DFT results

At the PBEsol level, LiMg2AlO4 [I-42m] shows a Hill-averaged shear modulus GH of 47.44 GPa, a modulus of elasticity (Hill average) of 124.2 GPa, a second-order elastic constant C11 of 141.5 GPa, a second-order elastic constant C12 of 82.53 GPa and a second-order elastic constant C13 of 97.79 GPa.
In the lab, unstrained VO2 (Pnma) shows a volume of 11.21 Å³/atom (diffraction). According to r²SCAN, paramontroseite VO₂ (+2% biaxial strain in the (001) plane) has a cell volume per atom of 11 A^3/atom.
According to PET-OMat-S (machine-learned potential), ScSbSe [I4/mmm] has a cell volume per atom of 24 A^3/atom.
At the r²SCAN level, HgHfPd [P4/nmm] shows a density of states within about 0.2 eV of the Fermi energy of 0.478 states/eV per atom.
According to r²SCAN, HfW₂TiO₈ [Imm2] (on the lattice of HfZr2TiO8) (remark: doubtful) has a maximum site-projected spin moment of 0.680 μ_B.
At the TM level, GeCu [P6₃/mmc] shows a ΔHf of 0.1 eV atom⁻¹.
According to PBEsol, ZrRu₄Zn₂Ge [P4/mmm] has a lowest zone-center optical phonon frequency (negative if imaginary) of 98.44 1/cm, a phonon-limited basal-plane resistivity at 300 K of 21.43 μΩ-cm, a c-axis ρe-ph at 300 K of 27.41 μΩ-cm, an electron-phonon mass enhancement parameter λ of 0.386 and an electron mean free path (EMFP) at 300 K of 4.025 nm.
At the HSE06 level, In₂Al₃GaAs₄P₂ [Cm] shows a calculated bandgap of 1.4 eV.